Simulation summary

rhombohedral Al4 Pt2 V1 [R3̄m, no. 166] by HSE06 (remark: not the ground state) → calculated band gap 0.00 eV
triclinic C₂H₇ClN₄O₄Se [P1̄, no. 2] by HSE06+D3 → calculated band gap 4.02 eV
rhombohedral La3 Se4 [R3̄m, no. 166] by optB88-vdW → calculated band gap 0.00 eV; vs experiment: La3 Se4 (I-43d): band gap = 0 eV (a metal, no gap)
monoclinic H8 N2 Pb4 S2 [C2/c, no. 15] by M06-SX → calculated band gap 2.75 eV
monoclinic O7 Pb1 Ti3 [P2₁/m, no. 11] by HSE06 → calculated band gap 3.26 eV
triclinic Ag1 Hg2 S2 Sc1 Se2 [P1, no. 1] by B1WC → calculated band gap 1.70 eV
Hf3Ge2 [P4/mbm] by optB88-vdW → calculated band gap 0.00 eV; vs experiment: band gap = 0 eV (metallic, no gap)
Bi4 Ge1 Se8 Sn1, 2D sheet, under an in-plane biaxial strain of +1% by HSEsol (remark: doubtful: the gap is so narrow that the bands may be crossed or inverted) → calculated band gap 0.06 eV
monoclinic Mg3 S2 Se1 Te1 Zn1 [C2, no. 5] by PBEsol → calculated band gap 1.34 eV
Na2ZrSeO6 [R-3] by HSE06 → calculated band gap 3.78 eV
tetragonal Hf4 Ni1 Sb1 [P4/mcc, no. 124] by PBEsol+DMFT → calculated band gap 0.00 eV
HfTiMo2O10 [P-1] by RS-DDH → calculated band gap 4.44 eV